Computed values

1. AlGa₂Sb₃ in P3m1, #156, point defect Hg_Al (site 1 of 2), 1/6 substitution: PBE+D3 computed E_LUMO − E_HOMO 0.000 eV
2. spinel zinc gallium oxide in Fd3̄m, #227: DFT-PBEsol mean electronic dielectric constant ε∞ 4.195, polarization-averaged long-wavelength refractive index 2.048, birefringence Δn (ne − no) 0.000 [measured: electronic permittivity 3.78 (single crystal, infrared ellipsometry), refractive index 2.074 (spinel, single crystal, at 300 nm, ellipsometry)]
3. (0001) 4H-metallic silver surface in P6₃/mmc, #194, 4.7 Å thick film: SevenNet-0 (machine-learned potential) surface energy σ 0.77 J m⁻² [measured: Ag (Fm-3m): mean surface energy 1.1 J/m²]
4. (100) MoTaW surface in Fmm2, #42, 4.8 Å thick film: DFT-r2SCAN mean density of states in a window of roughly ±0.2 eV centred on EF 1.278 states/eV per atom
5. Al₃RuSc₄ in Im3̄m, #229: DFT-PBEsol volume per atom 18.0 Å³ per atom
6. sudburyite (PdSb) in P63/mmc, (11-20) surface, 6.1 Å film: PET-OMAD-S (machine-learned potential) surface energy σ 0.88 J m⁻²
7. (100) CoFeNi surface in Imm2, #44, 3.7 Å thick film: DFT-PBE net magnetic moment μ 1.80 μB/atom
8. BNiPb₂Ti₅ in Amm2, #38: DFT-PBE (remark: doubtful: it includes the strain energy of another functional's geometry) formation enthalpy -0.14 eV atom⁻¹